Simulation summary

compound; space group; system; theory; computed bandgap [eV]; measured
K2NiF4-type Ca2SiO4; I4/mmm; -; hybrid DFT (HSE06); 6.15; -
Sn2Pb3Se2Te3; R3m; under uniaxial strain of -2.4% in the [1-100] direction, other dimensions fixed; hybrid DFT (HSE06); 0.28; -
CaSn2Sb; P4/mmm; -; hybrid DFT (HSE06); 0.00; -
YRhCoP2; I-4m2; constrained to the CaRhCoP2 lattice; hybrid DFT (HSE06); 0.00; -
VAgAl2; P4/mmm; -; rMS-RPBEl; 0.00; -
Y2InS; R-3m; constrained to the Sc2InS lattice; SOGGA; 0.00; -
cubic ZrO; -; -; DFT (PBEsol); 0.00; -
Fr2LuAgI6; Fm-3m; -; hybrid DFT (HSE06); 3.19; -
MoNiGe; P-6m2; -; hybrid DFT (HSE06); 0.00; -
LaMoN3; Ama2; constrained to the YMoN3 lattice; M06-2X; 4.87; -
BaSi2; P6/mmm; biaxially strained by -2% in the (11-20) plane; DFT (LDA); 0.00; unstrained BaSi2 (phase not stated): band gap 1.3 eV (approximate value)
anatase TiO2; I4_1/amd; biaxially strained by +1.6% in the (001) plane; MS2; 2.35; unstrained TiO2 (anatase, I41/amd): band gap 3.2 eV (bulk)
RbMgSbCl6; P312; -; hybrid DFT (HSE06); 4.33; -
V5Ru; Cmmm; +1.5% biaxial strain in the (100) plane; SG4; 0.00; -
MgCdZn2S4; P-42m; on the lattice of MgCdZn2Se4; hybrid DFT (HSE06); 2.61; -
Ga3AlP2Sb2; Cmm2; -; rVV10+SOC; 0.00; -
KScTi2O6; Imm2; constrained to the KScHf2O6 lattice; DD-r2SCANH; 4.13; -
LaLuO3; Pmn2_1; -; B1WC; 3.78; LaLuO3 (Pnma): optical gap 5.6 eV (at an unstated temperature, on a single crystal)
Ag2ICl; P4/mmm; -; hybrid DFT (HSE06); 1.74; -
Cd2HgZnS4; R3m; -; vdW-DF-C09; 0.65; -
NiAs-type AlAs; -; under uniaxial strain of -1% in the [0001] direction; hybrid DFT (HSE06); 0.00; unstrained AlAs (F-43m): band gap 2.17 eV (300 K)
Sr2Au4ZnAgAl4; C2/m; -; hybrid DFT (HSE06); 0.00; -
Ta3NbW2Zn2; I4mm; -; hybrid DFT (HSE06); 0.00; -
C2Br4S2; P2_1/c; -; evGW0@r2SCAN; 4.58; -
Ag2CaCl4; C2/m; -; DD-RSH-CAM; 5.75; -
Ca3N2; P-3m1; biaxially strained by -1.2% in the (10-10) plane; DFT (PBEsol); 1.74; unstrained Ca3N2 (α, anti-bixbyite, Ia-3): band gap 1.55 eV
Cs2SrMg2S4; C2/m; +1.6% biaxial strain in the (001) plane, other dimensions held; hybrid DFT (HSE06); 3.60; -
NaBaAgSnS4; I-4; at 1 gigapascals; DD-PBE0+SOC; 2.55; -
ReIr3; P63/mmc; -; LDA (VWN); 0.00; -
PdCuIn4; I422; -; DFT (PBEsol); 0.00; -
CdCN2; R-3m; biaxially strained by +1% in the (0001) plane; evGW0@r2SCAN; 3.99; -
InGa2P3; P3m1; +1.6% biaxial strain in the (0001) plane; DD-PBE0; 1.37; -